DFT results

crystal; symmetry; system; theory; computed band gap [eV]; lab value
trigonal Mo₃SSe₃Te₂; P3m1, No. 156; -; hybrid DFT (HSE06); 0.00; -
SnSiO4; Cmmm; at 5 GPa; hybrid DFT (HSE06); 4.48; -
RbMgSbI6; P312; -; DD-r2SCANH; 3.96; -
ZrCr2SiC4; P3m1; on the lattice of TiCr2SiC4; hybrid DFT (HSE06); 0.00; -
trigonal ordered Si₀.₅Ge₀.₅; P3̄m1, No. 164; +1.5% biaxial strain parallel to (0001); hybrid DFT (HSE06); 0.58; Si0.5Ge0.5 (alloy, amorphous): optical gap 1.45 eV (film, hydrogenated a-Si,Ge:H, about 50 at.% Ge, glow discharge, Tauc plot)
tetragonal YScIn₂N₄; I4/mmm, No. 139; under an applied pressure of 16 GPa; hybrid DFT (HSE06); 1.52; -
rhombohedral Sr₂MgAl; R3m, No. 160; lattice fixed to that of Sr₂MgZn; hybrid DFT (HSE06); 0.00; -
MnGa4; Im-3m; -; r2SCAN+rVV10; 0.00; band gap 0 eV (a metal, no gap)
trigonal ordered Mg₀.₁₂₅Cd₀.₈₇₅S₀.₁₂₅Se₀.₈₇₅; P3m1, No. 156; (0001) in-plane biaxial strain of -1.5%, no out-of-plane cell relaxation; DFT (r2SCAN); 1.26; -
rhombohedral Ga₇P₃As₃Sb; R3m, No. 160; -; hybrid DFT (HSE06); 0.60; -
CsRbLiRhBr6; P3m1; -; mBEEF; 2.12; -
orthorhombic RuPtRhAl₃; Amm2, No. 38; -; r2SCAN+SOC; 0.00; -
B2 RhAl; Pm-3m; -3% biaxial strain in the (110) plane, other dimensions held; r2SCAN-L; 0.00; -
V2PtS4Se2; C2/m; -; HSE06+D3(BJ); 0.00; -
rhombohedral BAlPSb; R3m, No. 160; -; PBEsol+D3+SOC; 0.53; -
monoclinic ZnV₂O₆; C2, No. 5; +1.5% biaxial strain parallel to (100); B3LYP; 4.36; unstrained ZnV2O6 (C2/m): band gap 2.09 eV (powder, diffuse reflectance)